First-principles data

When Mo1 Pt2 (space group #71) is calculated with HISS (remark: without LO-TO splitting), the ω<sub>max</sub>(Γ) is 194 cm-1. We ran r²SCAN+D3(BJ)-ATM on YScCu2O2Te2 (space group P4mm) (remark: without LO-TO splitting) and found that its ω<sub>max</sub>(Γ) is 510 cm-1. When Ag1 Cu1 (space group #191) (at the lattice parameters of CuIn) is calculated with r2SCAN (remark: without LO-TO splitting), the ω<sub>max</sub>(Γ) is 187 cm-1. When TiCu3 (space group Pmmn) (-3% uniaxial strain along [010]) is calculated with EAM (force field) (remark: without LO-TO splitting), the ω<sub>max</sub>(Γ) is 289 cm-1. We ran vdW-DF-cx on CoI3 (space group R-3) (at 1.5 GPa) (remark: without LO-TO splitting) and found that its ω<sub>max</sub>(Γ) is 243 cm-1. We ran PBE0 on Ag1 Cl3 Na2 (space group #71) ((001) biaxial strain, ε = +2%) (remark: without LO-TO splitting) and found that its ω<sub>max</sub>(Γ) is 168 cm-1. When 1T-VSe2 (space group P-3m1) (-2% uniaxial strain along [0001]) is calculated with HSE06+D3(BJ) (remark: without LO-TO splitting), the ω<sub>max</sub>(Γ) is 353 cm-1. When delafossite copper indium oxide is calculated with SOGGA (remark: without LO-TO splitting), the ω<sub>max</sub>(Γ) is 658 cm-1. As measured, CuInO2 (R-3m) has a highest zone-centre phonon of 678 cm⁻¹ (3-layer polytype, powder, Raman). When Cu1 In1 Y1 (space group #194) is calculated with HISS (remark: without LO-TO splitting), the ω<sub>max</sub>(Γ) is 187 cm-1. When Al7 Ba2 Mg1 (space group #115) is calculated with SevenNet-0 (machine-learned potential) (remark: without LO-TO splitting), the ω<sub>max</sub>(Γ) is 266 cm-1. We ran r2SCAN on In4SnO8 (space group C2/m) (-2.4% uniaxial strain along [001]) (remark: without LO-TO splitting) and found that its ω<sub>max</sub>(Γ) is 724 cm-1. We ran PBEsol on As3 Ga5 N2 (space group #44) (at the lattice parameters of Ga<sub>5</sub>N<sub>2</sub>P<sub>3</sub>) (remark: without LO-TO splitting) and found that its ω<sub>max</sub>(Γ) is 589 cm-1.